Relaxed structures from a DFT study of interstitial N in BaTiO3 (R3m)

They can include metastable forms and reference structures, such as a clean host or a free molecule. Learned potentials proposed many of the starting structures, and made any amorphous part.

A periodic cell (Ba12NO36Ti12, charge -1), relaxed in r2SCAN with forces of up to 0.22 eV/Å left:
61
Lattice="-5.6797 6.5584 -4.6628 2.8399 8.198 4.6628 5.6797 6.5584 -4.6628" pbc="T T T"
Ba -0.007 9.824 -6.985
O -2.824 9.801 -6.914
O 2.84 9.81 -6.916
O -1.385 12.297 -6.914
O 1.402 12.276 -6.934
O 0.051 14.683 -6.931
O 1.434 17.195 -6.947
Ti -0.005 13.1 -5.921
Ti -2.828 8.247 -5.822
Ba -2.826 11.473 -4.651
Ba 2.824 11.502 -4.708
O -2.84 6.494 -4.58
Ba -0.016 6.592 -4.644
O 2.858 6.561 -4.59
O -4.226 8.963 -4.648
O -1.44 8.996 -4.613
O 1.405 9.031 -4.592
O 4.306 8.995 -4.641
O -0.013 11.438 -4.589
O -1.432 13.938 -4.598
O 1.451 13.917 -4.583
O 4.239 13.945 -4.575
O 2.829 16.36 -4.577
Ba 0.064 16.293 -4.525
Ti 5.639 9.803 -3.578
Ti 0.058 9.859 -3.517
Ti 2.833 14.727 -3.546
N 4.119 10.48 -2.544
Ba 5.734 13.239 -2.382
Ba 0.003 3.267 -2.305
O -1.383 5.734 -2.268
Ba 2.814 8.148 -2.313
Ba -2.825 8.175 -2.328
O -0.012 8.175 -2.259
O -1.484 10.661 -2.25
O 1.304 10.65 -2.282
Ba -0.026 13.122 -2.321
O 2.815 13.084 -2.259
O -1.424 15.553 -2.286
O 1.447 5.801 -2.198
O -2.853 13.08 -2.249
O 1.425 15.553 -2.243
O 4.282 15.585 -2.25
O 4.614 11.212 -1.481
Ti -2.893 11.447 -1.262
Ti 0.01 6.51 -1.225
Ti 2.794 11.511 -1.173
Ti 5.68 16.391 -1.232
O 0.059 4.911 0.012
Ba -0.031 9.824 0.001
Ba -2.834 14.736 -0.011
O 1.452 7.416 0.085
O 2.83 9.825 0.05
O -1.414 12.298 0.094
O 1.372 12.274 0.054
O 7.031 12.295 0.057
O 4.137 12.493 0.314
Ti 2.876 8.229 1.086
Ti -0.032 13.098 1.095
Ti 5.649 13.121 1.098
O 1.406 9.051 2.395

A periodic cell (Ba12NO36Ti12, charge +1), relaxed in r2SCAN with forces of up to 0.22 eV/Å left:
61
Lattice="-5.6797 6.5584 -4.6628 2.8399 8.198 4.6628 5.6797 6.5584 -4.6628" pbc="T T T"
O 1.431 17.216 -6.952
Ba 0.041 9.818 -6.925
O -1.417 12.32 -6.898
O 1.373 12.326 -6.943
O -0.034 14.721 -6.913
O -2.887 9.874 -6.806
Ti 0.083 13.148 -5.843
O -2.849 6.594 -4.65
Ba 2.821 11.487 -4.693
O 4.227 13.928 -4.69
Ba -0.044 16.304 -4.673
Ba 5.62 6.543 -4.646
O 2.712 6.861 -4.564
O -1.408 9.018 -4.601
O 1.367 9.13 -4.634
O 4.274 9.073 -4.636
O -0.044 11.484 -4.593
O 1.4 13.917 -4.611
O 2.887 16.297 -4.634
O 1.542 18.383 -4.475
Ti -0.042 9.825 -3.62
Ti 5.649 9.853 -3.585
Ti 2.8 14.853 -3.512
Ti 2.795 4.94 -3.041
Ba 5.596 13.155 -2.551
Ba -0.053 3.254 -2.295
O -2.845 3.364 -2.345
O -1.417 5.78 -2.304
O 1.334 5.773 -2.264
Ba -2.879 8.192 -2.349
O -0.007 8.197 -2.291
Ba 2.826 8.237 -2.31
O -1.429 10.645 -2.288
O 1.409 10.669 -2.276
O 4.21 10.654 -2.29
Ba -0.019 13.128 -2.333
O 2.843 13.074 -2.256
O -1.417 15.604 -2.251
O 1.4 15.591 -2.316
O 4.23 15.59 -2.321
O -2.875 13.075 -2.228
Ti -2.822 11.432 -1.32
Ti 2.747 11.429 -1.335
Ti -0.143 6.64 -1.245
Ti -0.067 16.298 -1.14
Ti 5.677 16.323 -1.143
N 6.342 12.823 -0.155
O -0.005 4.882 0.046
O 1.442 7.441 0.042
Ba -0.015 9.844 0.009
O -1.374 12.316 0.037
O 4.869 12.353 -0.018
Ba 2.845 14.749 -0.016
O 1.372 2.436 0.079
Ba 2.808 4.943 0.103
O 4.192 7.401 0.107
O 2.862 9.887 0.079
O 1.482 12.331 0.055
Ti 2.802 8.224 1.083
Ti -0.005 13.011 1.12
O 1.381 9.036 2.394

A periodic cell (Ba12NO36Ti12, charge +1, atomic moments summing to 1.6 μB), relaxed in r2SCAN with forces of up to 0.23 eV/Å left:
61
Lattice="-5.6797 6.5584 -4.6628 2.8399 8.198 4.6628 5.6797 6.5584 -4.6628" pbc="T T T"
Ba -0.004 9.847 -6.977
O -2.813 9.805 -6.919
O 2.846 9.812 -6.906
O -1.372 12.326 -6.913
O 1.426 12.305 -6.945
O 0.044 14.743 -6.939
O 1.437 17.204 -6.939
Ti -0.078 13.207 -5.883
Ba -2.781 11.501 -4.685
Ba 2.774 11.505 -4.729
O -2.828 6.534 -4.574
O 2.839 6.517 -4.574
Ba 0.003 6.61 -4.635
O -4.164 8.977 -4.636
O -1.367 9.035 -4.569
O 1.427 9.047 -4.565
O 4.346 9.027 -4.586
O 0.015 11.46 -4.563
O 1.456 13.944 -4.574
O 2.85 16.354 -4.565
O 4.252 13.908 -4.549
Ba 0.101 16.372 -4.537
Ti 5.856 9.782 -3.718
Ti -0.001 9.856 -3.572
Ti 2.854 14.733 -3.559
Ti -2.98 4.997 -3.496
N 4.4 10.897 -2.647
Ba 2.753 8.099 -2.364
Ba -0.003 3.281 -2.332
O 1.408 5.738 -2.275
Ba -2.802 8.197 -2.304
Ba -0.062 13.141 -2.339
Ba 5.736 13.211 -2.317
O -1.392 5.749 -2.241
O 0.007 8.167 -2.224
O -1.444 10.673 -2.243
O 1.431 10.706 -2.211
O -2.836 13.077 -2.244
O 2.822 13.098 -2.207
O -1.371 15.576 -2.249
O 1.434 15.569 -2.24
O 4.291 15.592 -2.234
O 4.017 10.25 -1.65
Ti -2.852 11.474 -1.259
Ti 0.02 16.371 -1.257
Ti 0.001 6.53 -1.245
Ti 5.667 16.412 -1.236
Ti 2.584 11.633 -1.053
O 0.13 4.855 -0.005
O 4.264 7.427 0.028
Ba -0.052 9.823 0.021
Ba 8.495 14.741 -0.001
O 1.459 7.381 0.09
O -1.405 12.316 0.09
O 1.375 12.334 0.097
O 4.258 12.302 0.069
O 7.071 12.298 0.069
O 2.688 9.841 0.237
Ti 2.789 8.248 1.101
Ti 5.644 13.088 1.068
O 1.4 9.006 2.455

A periodic cell (Ba12NO36Ti12, charge +3), relaxed in r2SCAN with forces of up to 0.23 eV/Å left:
61
Lattice="-5.6797 6.5584 -4.6628 2.8399 8.198 4.6628 5.6797 6.5584 -4.6628" pbc="T T T"
O -2.83 9.775 -6.86
O 2.838 9.848 -6.921
Ba -0.027 9.867 -6.948
O -1.377 12.322 -6.881
O 1.439 12.298 -6.925
O 0 14.747 -6.948
Ti -0.083 13.179 -5.862
Ba -2.822 11.505 -4.653
O 2.838 6.512 -4.571
Ba 0.023 6.594 -4.634
O -4.221 8.962 -4.613
O 1.411 9.048 -4.591
O 4.217 8.973 -4.648
Ba 2.817 11.536 -4.62
O -1.417 13.925 -4.59
O 1.453 13.945 -4.561
O 4.238 13.974 -4.585
O 2.786 16.388 -4.6
O 1.418 18.86 -4.559
O -2.829 6.523 -4.541
O -1.393 9.026 -4.549
O 0.008 11.446 -4.549
Ba 0.007 16.237 -4.307
Ti 5.673 9.646 -3.85
Ti 0.005 9.858 -3.57
Ti 2.844 14.77 -3.576
Ti -2.853 5.08 -3.37
Ba 5.683 13.449 -2.375
O -1.426 5.743 -2.263
Ba -2.816 8.219 -2.268
Ba 2.815 8.18 -2.319
O 4.595 10.628 -2.272
O 6.757 10.635 -2.283
Ba 0.001 13.115 -2.304
O 4.261 15.652 -2.269
O 1.39 5.76 -2.23
O 0.007 8.167 -2.233
O -1.518 10.67 -2.234
O 1.528 10.661 -2.24
O -2.901 13.053 -2.242
O 2.91 13.062 -2.237
O -1.405 15.539 -2.206
O 1.433 15.55 -2.193
N 5.68 11.036 -1.715
Ti 5.621 16.493 -1.258
Ti 0.063 6.597 -1.226
Ti 0.053 16.386 -1.175
Ti 2.683 11.611 -1.063
Ti -2.684 11.591 -1.043
Ba 0.001 9.864 -0.012
Ba 8.496 14.715 -0.002
O -0.006 4.809 0.075
O 1.443 7.396 0.066
O 2.903 9.797 0.062
O -1.42 12.302 0.059
O 1.424 12.295 0.053
O 4.266 12.292 0.1
Ti 2.82 8.243 1.13
Ti 5.677 13.104 1.051
Ba 2.863 11.495 2.288
O 1.418 9.085 2.364

A periodic cell (Ba12NO36Ti12, atomic moments summing to 0.7 μB), relaxed in r2SCAN with forces of up to 0.25 eV/Å left:
61
Lattice="-5.6797 6.5584 -4.6628 2.8399 8.198 4.6628 5.6797 6.5584 -4.6628" pbc="T T T"
O -2.82 9.799 -6.903
O 2.831 9.815 -6.912
O -1.381 12.312 -6.91
O 1.405 12.303 -6.932
O 0.013 14.73 -6.924
O 1.437 17.187 -6.944
Ti -0.022 13.122 -5.915
Ba -2.821 11.481 -4.654
Ba 2.808 11.491 -4.711
O -2.838 6.504 -4.575
Ba -0.007 6.588 -4.649
O 2.853 6.554 -4.581
O -4.228 8.963 -4.631
O -1.43 9.004 -4.6
O 1.401 9.039 -4.583
O 4.322 8.98 -4.648
O -0.014 11.448 -4.596
O -1.431 13.947 -4.604
O 1.459 13.923 -4.575
O 4.244 13.931 -4.568
O 2.842 16.352 -4.569
Ba 0.092 16.302 -4.524
Ti 5.737 9.763 -3.661
Ti 2.853 14.73 -3.555
Ti 0.043 9.869 -3.533
N 4.084 10.47 -2.529
Ba 5.76 13.246 -2.37
Ba -0.004 3.27 -2.324
Ba 2.792 8.137 -2.332
Ba -2.821 8.184 -2.323
O -1.488 10.662 -2.253
O 1.287 10.658 -2.263
O -2.847 13.081 -2.253
Ba -0.035 13.119 -2.326
O -1.405 15.568 -2.278
Ba 2.835 18.026 -2.326
O -1.383 5.734 -2.246
O 1.428 5.784 -2.175
O -0.016 8.161 -2.248
O 2.824 13.06 -2.248
O 1.424 15.555 -2.235
O 4.285 15.579 -2.246
O 4.58 11.17 -1.544
Ti -2.891 11.446 -1.271
Ti 0.001 6.544 -1.237
Ti 2.718 11.528 -1.158
Ti 0.051 16.42 -1.197
Ti 5.691 16.402 -1.23
Ba -0.033 9.832 0.002
O 2.846 9.829 0.04
Ba -2.844 14.723 -0.024
O 0.018 4.866 0.092
O 1.459 7.416 0.088
O -1.41 12.306 0.098
O 1.376 12.279 0.056
O 7.033 12.289 0.06
O 4.164 12.469 0.296
Ti 2.871 8.232 1.084
Ti -0.055 13.118 1.101
Ti 5.655 13.113 1.091
O 1.406 9.054 2.388

A periodic cell (Ba12NO36Ti12, charge +2, atomic moments summing to 0.8 μB), relaxed in r2SCAN with forces of up to 0.16 eV/Å left:
61
Lattice="-5.6797 6.5584 -4.6628 2.8399 8.198 4.6628 5.6797 6.5584 -4.6628" pbc="T T T"
O -2.838 9.775 -6.862
O 2.85 9.841 -6.921
Ba -0.022 9.862 -6.946
O -1.4 12.289 -6.875
O 1.449 12.267 -6.924
O 0.004 14.664 -6.937
Ti -0.091 13.161 -5.866
O 2.846 6.523 -4.571
Ba 5.661 6.541 -4.644
Ba 0.023 6.596 -4.634
O -4.238 8.98 -4.608
O 1.418 9.046 -4.585
O 4.234 8.993 -4.638
Ba -2.819 11.5 -4.631
Ba 2.826 11.53 -4.608
O -1.422 13.914 -4.585
O 1.453 13.936 -4.556
O 4.232 13.976 -4.591
O 2.8 16.385 -4.576
O -2.838 6.518 -4.544
O -1.392 9.023 -4.549
O 0.013 11.435 -4.536
O 1.427 18.87 -4.55
Ba 0.001 16.235 -4.362
Ti 5.675 9.739 -3.814
Ti 0.001 9.845 -3.562
Ti 2.84 14.77 -3.571
Ti -2.852 5.068 -3.372
Ba 5.673 13.429 -2.388
O -1.43 5.749 -2.284
Ba -2.839 8.236 -2.271
Ba 2.844 8.205 -2.309
O 4.532 10.593 -2.305
O 6.821 10.595 -2.307
Ba -0.008 13.117 -2.299
O 4.265 15.656 -2.255
O 1.397 5.776 -2.242
O 0.009 8.181 -2.237
O -1.511 10.669 -2.23
O 1.527 10.666 -2.235
O -2.89 13.072 -2.239
O 2.891 13.081 -2.233
O -1.414 15.545 -2.204
O 1.421 15.557 -2.19
N 5.679 11.064 -1.707
Ti 0.07 6.595 -1.228
Ti 0.029 16.389 -1.177
Ti 5.632 16.484 -1.242
Ti -2.712 11.59 -1.065
Ti 2.718 11.603 -1.084
O -0.003 4.845 0.004
Ba -0.001 9.866 -0.003
O -1.431 12.291 0.045
O 1.44 12.285 0.036
O 1.438 7.394 0.058
O 2.888 9.794 0.082
O 4.259 12.306 0.111
Ti 2.823 8.246 1.139
Ti 5.683 13.108 1.054
Ba 2.862 11.494 2.29
O 1.428 9.082 2.376

A periodic cell (Ba12NO36Ti12, charge +5), relaxed in r2SCAN with forces of up to 0.23 eV/Å left:
61
Lattice="-5.6797 6.5584 -4.6628 2.8399 8.198 4.6628 5.6797 6.5584 -4.6628" pbc="T T T"
O -2.842 9.812 -6.931
O 2.839 9.843 -6.899
Ba 0.056 9.854 -6.92
O -1.378 12.328 -6.904
O 1.43 12.324 -6.929
O 0.031 14.798 -6.908
Ti -2.747 8.218 -5.817
Ti 0.108 13.249 -5.802
Ba 2.833 11.542 -4.665
Ba 0.052 6.608 -4.633
O -4.201 9.022 -4.564
O -1.412 9.023 -4.582
O 4.266 8.969 -4.645
O 1.415 9.054 -4.568
Ba -2.796 11.53 -4.613
O -0.011 11.453 -4.571
O 1.434 13.882 -4.603
O -1.404 13.98 -4.592
O 2.834 16.339 -4.555
O -2.825 6.545 -4.536
O 4.258 13.945 -4.546
O 1.489 18.838 -4.511
Ba 0.189 16.172 -4.277
Ti 5.69 9.673 -3.784
Ti -0.009 9.872 -3.605
Ti 2.982 14.776 -3.483
Ti 3.129 4.998 -3.373
Ti -2.808 5.104 -3.387
O 4.102 10.553 -2.389
Ba 5.854 13.486 -2.428
O 1.397 5.692 -2.274
Ba 2.806 8.134 -2.335
Ba -2.763 8.233 -2.253
O 1.311 10.661 -2.251
Ba -0.043 13.162 -2.312
O 4.266 15.605 -2.266
O -1.414 5.735 -2.247
O 0.009 8.131 -2.231
O -1.581 10.658 -2.233
O 2.867 13.031 -2.207
O -2.866 13.054 -2.218
O -1.408 15.585 -2.233
O 1.441 15.549 -2.145
O 6.199 10.847 -1.974
N 4.99 11.069 -1.661
Ti 5.701 16.506 -1.256
Ti 0.101 6.584 -1.234
Ti 2.448 11.527 -1.168
Ti -2.641 11.632 -0.996
O 4.619 11.773 -0.685
O 1.498 7.424 0.028
Ba -0.027 9.835 0.014
O 2.9 9.885 0.019
Ba -2.798 14.761 -0.018
O 0.022 4.827 0.149
O -1.352 12.309 0.074
O 1.455 12.326 0.107
O 5.654 14.6 0.1
Ti 2.917 8.299 1.073
Ba 2.881 11.484 2.321
O 1.428 9.137 2.377

A periodic cell (Ba12NO36Ti12, charge +4, atomic moments summing to 0.8 μB), relaxed in r2SCAN with forces of up to 0.17 eV/Å left:
61
Lattice="-5.6797 6.5584 -4.6628 2.8399 8.198 4.6628 5.6797 6.5584 -4.6628" pbc="T T T"
Ba 0.059 9.844 -6.993
O 2.831 9.776 -6.896
O -2.813 9.867 -6.871
O -1.404 12.346 -6.919
O 1.373 12.319 -6.893
O 0.115 14.781 -6.94
Ti 0.045 13.112 -5.889
Ti -2.702 8.326 -5.782
Ba 0.033 6.565 -4.666
O -2.829 6.532 -4.572
O -4.2 9.046 -4.599
O -1.4 8.988 -4.567
O 4.41 9.065 -4.609
Ba 2.723 11.381 -4.571
Ba -2.762 11.504 -4.629
O 0.001 11.472 -4.59
O 1.421 13.951 -4.557
O 2.855 16.341 -4.568
Ba 0.05 16.449 -4.647
O 1.446 18.875 -4.61
O 2.885 6.542 -4.547
O 1.384 9.016 -4.529
O 4.167 13.874 -4.525
Ti 5.83 9.752 -3.516
Ti 0.102 9.974 -3.549
Ti 2.717 14.835 -3.486
Ba 3.204 8.416 -2.457
Ba -2.846 8.211 -2.299
O -1.402 10.604 -2.259
O 1.401 10.624 -2.269
O -4.201 10.67 -2.282
O -2.831 13.077 -2.314
Ba 0.038 13.144 -2.297
Ba 5.692 13.122 -2.255
O -1.391 15.595 -2.296
O -1.535 5.654 -2.229
O 4.273 10.76 -2.202
O 2.817 13.092 -2.198
O 1.429 15.607 -2.248
O 4.298 15.562 -2.239
O 1.307 6.03 -2.112
O 0.132 7.97 -2.096
N 1.205 7.283 -1.603
Ti -2.769 11.492 -1.283
Ti 5.702 16.364 -1.285
Ti 2.909 11.542 -1.168
Ti -0.524 6.262 -0.906
O 1.301 7.337 -0.262
O 4.231 7.42 0.049
Ba 0.011 9.891 0.048
O -1.413 12.29 0.042
Ba -2.779 14.764 -0.026
O -0.005 4.883 0.111
O 2.839 9.809 0.076
O 1.394 12.307 0.104
O 4.292 12.358 0.151
Ti -0.011 13.11 1.039
Ti 5.856 13.123 1.05
Ti 3.067 8.33 1.214
Ba 2.853 11.44 2.333
O 1.412 8.985 2.352

A periodic cell (Ba12NO36Ti12, charge +3), relaxed in r2SCAN with forces of up to 0.17 eV/Å left:
61
Lattice="-5.6797 6.5584 -4.6628 2.8399 8.198 4.6628 5.6797 6.5584 -4.6628" pbc="T T T"
Ba 0.031 9.836 -6.959
O 2.847 9.828 -6.963
O 1.391 12.321 -6.919
O -0.02 14.716 -6.901
O 1.422 17.249 -6.897
O -2.841 9.836 -6.755
O -1.426 12.313 -6.771
Ti 0.122 13.185 -5.827
Ba 2.833 11.477 -4.694
O -2.839 6.547 -4.615
O 4.234 8.943 -4.616
O -4.294 8.986 -4.564
O -1.379 9 -4.58
O 1.43 8.956 -4.632
O 0.025 11.417 -4.574
O 1.423 13.946 -4.596
O 2.798 16.422 -4.558
Ba -2.835 11.485 -4.467
O -1.419 13.976 -4.542
Ti 0.022 9.793 -3.645
Ti 5.657 9.807 -3.603
Ti 2.811 14.852 -3.52
Ti 2.843 4.922 -2.873
Ba 5.673 13.144 -2.808
O -1.401 5.757 -2.324
Ba -2.872 8.227 -2.344
O 0.016 8.171 -2.313
Ba 2.858 8.232 -2.312
O 1.454 10.649 -2.29
O 4.241 10.673 -2.283
Ba 0.002 13.108 -2.348
O 2.867 13.092 -2.279
O 1.411 15.583 -2.276
O 4.277 15.571 -2.318
O 1.397 5.753 -2.161
O -1.448 10.668 -2.243
O -2.868 13.097 -2.213
O -1.383 15.616 -2.233
Ti 2.805 11.437 -1.354
Ti -0.149 6.646 -1.3
Ti -2.804 11.454 -1.288
Ti 5.709 16.472 -1.338
Ti -0.031 16.284 -1.152
N 5.722 13.012 -0.386
O -1.478 7.427 -0.085
Ba 0.013 9.864 -0.051
O -0.036 4.793 -0.001
O 1.513 7.472 -0.009
Ba 5.672 9.827 -0.003
Ba 2.861 14.735 -0.041
Ba 8.511 14.745 0.002
O 2.891 9.894 0.07
O -1.43 12.323 0.091
O 1.414 12.332 0.057
O 5.702 14.371 0.113
O 4.552 12.39 0.161
O 6.866 12.389 0.207
Ti 2.862 8.235 1.05
Ti 0.005 13.101 1.046
Ba 2.821 11.456 2.343
O 1.383 9.04 2.387

A periodic cell (Ba12NO36Ti12, charge +1, atomic moments summing to 1.6 μB), relaxed in r2SCAN with forces of up to 0.21 eV/Å left:
61
Lattice="-5.6797 6.5584 -4.6628 2.8399 8.198 4.6628 5.6797 6.5584 -4.6628" pbc="T T T"
Ba -0.003 13.096 -9.283
O 2.845 9.841 -6.96
O -1.416 12.27 -6.906
O 1.368 12.256 -6.884
O -0.021 14.672 -6.884
Ti -0.045 13.057 -5.9
O -1.356 8.945 -4.661
Ba 2.841 11.442 -4.664
O -2.848 6.574 -4.639
O 2.835 6.562 -4.615
O -4.269 9.029 -4.557
O 1.433 8.972 -4.629
O 4.274 9.003 -4.57
O -1.443 13.894 -4.56
O 1.454 13.926 -4.567
O 4.248 13.913 -4.604
O 2.853 16.361 -4.609
O -0.015 11.38 -4.535
Ti 0.096 9.724 -3.653
Ti 2.81 14.762 -3.576
Ti 5.66 9.833 -3.546
Ti 2.695 4.823 -3.416
N -1.832 10.365 -2.54
O 2.811 3.309 -2.298
O -1.394 5.73 -2.258
O 1.394 5.732 -2.29
Ba -2.954 8.015 -2.312
Ba 2.855 8.153 -2.296
O 1.543 10.579 -2.305
O 2.837 13.06 -2.25
Ba 5.616 13.085 -2.32
Ba 0.048 13.211 -2.337
O 1.402 15.588 -2.285
O 4.284 15.56 -2.258
Ba 2.822 17.991 -2.302
O -0.016 8.165 -2.25
O 4.246 10.638 -2.237
O 7.007 10.663 -2.187
O -2.833 13.013 -2.224
O -1.407 15.568 -2.239
O -0.874 10.877 -1.913
Ti 2.813 11.434 -1.262
Ti -0.088 6.565 -1.22
Ti -3.08 11.549 -1.071
Ti 5.692 16.22 -1.14
Ti -0.006 16.281 -1.125
Ba 2.763 4.928 -0.053
Ba 5.613 9.782 0.037
O 1.355 12.26 0.046
Ba 2.812 14.674 0.007
O -0.017 4.865 0.083
O 1.439 7.345 0.099
O 2.838 9.761 0.107
O -1.466 12.31 0.136
O 4.269 12.29 0.095
O 7.059 12.284 0.068
Ba 0.066 9.727 0.157
Ti 2.853 8.151 1.109
Ti -0.045 12.928 1.154
O 1.413 8.978 2.44
Ba 2.807 11.412 2.367

A periodic cell (Ba12NO36Ti12, atomic moments summing to 0.8 μB), relaxed in r2SCAN with forces of up to 0.21 eV/Å left:
61
Lattice="-5.6797 6.5584 -4.6628 2.8399 8.198 4.6628 5.6797 6.5584 -4.6628" pbc="T T T"
Ba -0.029 9.818 -6.943
O -2.858 9.856 -6.89
O 2.827 9.86 -6.881
O -1.401 12.313 -6.883
O 1.402 12.325 -6.942
O 0 14.734 -6.864
O 1.438 17.221 -6.872
Ti 0.001 13.099 -5.886
Ba 0.083 6.522 -4.611
O 2.805 6.571 -4.565
Ba 5.511 6.57 -4.587
O -1.387 9.134 -4.586
Ba -2.839 11.503 -4.606
O 0.03 11.466 -4.587
Ba 2.863 11.467 -4.616
Ba 0.005 16.386 -4.624
O -4.269 8.979 -4.546
O 1.396 9.038 -4.549
O 4.273 9.037 -4.537
O 1.446 13.933 -4.548
O 4.238 13.954 -4.515
O 2.805 16.347 -4.505
N -2.523 6.742 -4.232
Ti -0.014 9.812 -3.556
Ti 5.704 9.83 -3.52
Ti 2.848 14.732 -3.514
Ba 0.031 13.033 -2.413
Ba -0.018 3.282 -2.275
Ba 2.838 8.194 -2.274
Ba 5.692 13.102 -2.292
O 1.407 5.757 -2.215
O -0.015 8.178 -2.233
Ba -2.839 8.275 -2.162
O -1.442 10.681 -2.211
O 1.439 10.68 -2.234
O 4.233 10.676 -2.213
O -2.829 13.115 -2.183
O 2.837 13.102 -2.207
O 1.351 15.582 -2.169
O 4.255 15.605 -2.199
O -1.366 5.699 -2.107
Ti 0.014 6.558 -1.192
Ti 2.838 11.442 -1.21
Ti -2.795 11.52 -1.173
Ti 5.651 16.325 -1.152
Ti -0.007 16.386 -1.166
O -0.546 14.54 -0.473
Ba -0.002 9.809 0.043
O 1.412 7.383 0.113
O 4.222 7.393 0.093
O 2.772 9.843 0.055
O 4.261 12.303 0.131
O 7.035 12.32 0.124
O 1.333 12.353 0.112
O 0.039 4.87 0.151
O -1.472 12.185 0.157
Ti 2.894 8.244 1.143
Ti -0.036 12.974 1.236
Ti 5.645 13.033 1.183
O 4.17 9.137 2.26
O 1.346 9.058 2.451

A periodic cell (Ba12NO36Ti12, charge -1), relaxed in r2SCAN with forces of up to 0.20 eV/Å left:
61
Lattice="-5.6797 6.5584 -4.6628 2.8399 8.198 4.6628 5.6797 6.5584 -4.6628" pbc="T T T"
O -1.36 12.296 -6.961
O 2.885 9.864 -6.934
O 1.475 12.315 -6.939
O 0.029 14.751 -6.924
O 1.442 17.296 -6.881
Ba 0.107 9.867 -6.845
Ti -0.065 13.163 -5.854
Ti 2.766 8.212 -5.76
Ba 2.845 11.516 -4.656
O -1.369 13.905 -4.686
O 2.948 16.315 -4.653
O -2.801 6.564 -4.584
Ba -0.008 6.579 -4.649
Ba -5.576 6.711 -4.612
O 2.794 6.705 -4.576
O -1.359 9.052 -4.57
O 1.479 9.06 -4.604
O 4.323 9.083 -4.591
O 0.039 11.474 -4.58
O 4.252 13.949 -4.613
O 1.451 13.962 -4.585
O -4.247 9.106 -4.536
O 1.429 18.226 -4.175
Ti 5.685 9.894 -3.562
Ti 2.838 14.809 -3.599
Ti -2.882 4.95 -3.513
Ti -0.082 9.931 -3.465
O -2.731 13.157 -2.389
Ba 5.582 13.162 -2.386
Ba -0.004 3.311 -2.332
O -1.362 5.784 -2.266
O 1.429 5.808 -2.279
Ba -2.843 8.232 -2.323
Ba 2.833 8.241 -2.299
O -1.38 10.698 -2.301
O 1.445 10.694 -2.254
O 4.244 10.696 -2.269
Ba 0.003 13.177 -2.303
O 4.301 15.625 -2.259
O 1.429 15.662 -2.284
O 0.017 8.218 -2.244
O 2.839 13.115 -2.241
O -1.362 15.637 -2.245
O 2.782 3.322 -2.148
Ti 0.001 6.592 -1.252
Ti 2.81 11.505 -1.204
Ti 0.029 16.458 -1.249
Ti -2.931 11.583 -1.136
N 7.12 12.836 -0.285
Ba 2.836 4.966 0.02
Ba 5.56 9.75 -0.017
Ba 0.001 9.891 0.047
O 0.024 4.94 0.071
O 1.448 7.427 0.064
O 2.851 9.851 0.069
O -1.41 12.336 0.073
O 1.432 12.326 0.058
O 4.334 12.344 0.079
Ti 5.717 13.131 1.103
Ti 2.729 8.214 1.212
O 1.473 9.005 2.381

A periodic cell (Ba12NO36Ti12, charge -1), relaxed in r2SCAN with forces of up to 0.22 eV/Å left:
61
Lattice="-5.6797 6.5584 -4.6628 2.8399 8.198 4.6628 5.6797 6.5584 -4.6628" pbc="T T T"
Ba -0.011 9.853 -6.981
O 0.132 14.61 -6.994
O 2.838 9.841 -6.933
O -2.844 9.853 -6.906
O -1.413 12.308 -6.905
O 1.401 12.26 -6.93
Ti -0.005 13.135 -5.93
Ti -2.87 8.247 -5.847
Ba 2.768 11.5 -4.72
O -2.86 6.568 -4.568
Ba -0.019 6.593 -4.647
O 2.836 6.552 -4.593
O 1.382 9.049 -4.595
O -1.422 9.053 -4.572
O 4.256 9.093 -4.576
O -0.007 11.467 -4.561
O 1.446 13.982 -4.586
O 4.238 13.971 -4.577
O 2.84 16.481 -4.631
Ba 0.093 16.399 -4.517
Ti 0 9.839 -3.542
Ti 5.62 9.892 -3.51
Ti 2.847 14.678 -3.484
N 4.189 11.182 -2.506
Ba 2.732 8.095 -2.355
Ba -0.008 3.298 -2.311
O -1.414 5.779 -2.266
O 1.386 5.764 -2.294
Ba -2.838 8.215 -2.313
O -0.016 8.219 -2.258
O -1.463 10.709 -2.259
O 7.085 10.72 -2.26
Ba -0.024 13.138 -2.327
Ba 5.757 13.233 -2.308
O 2.766 13.263 -2.265
O 4.281 15.633 -2.264
O 1.421 10.676 -2.249
O -1.401 15.622 -2.249
O 1.388 15.645 -2.219
O 4.407 9.918 -1.955
Ti -0.036 6.502 -1.206
Ti -2.852 11.44 -1.197
Ti 2.825 11.44 -1.162
Ti 5.676 16.44 -1.241
Ba -0.002 0.032 0
Ba 2.842 4.938 0.02
O 0.065 4.973 -0.041
O 4.25 7.452 0.043
Ba -0.017 9.844 0.005
O 1.389 12.367 0.045
O 1.402 2.514 0.064
O 1.458 7.443 0.076
O 2.785 9.896 0.123
O -1.403 12.343 0.059
O 4.272 12.318 0.091
O 7.077 12.349 0.081
Ti 2.868 8.194 1.097
Ti -0.038 13.144 1.086
Ti 5.65 13.122 1.095
O 2.847 6.618 2.374
O 1.396 9.099 2.44
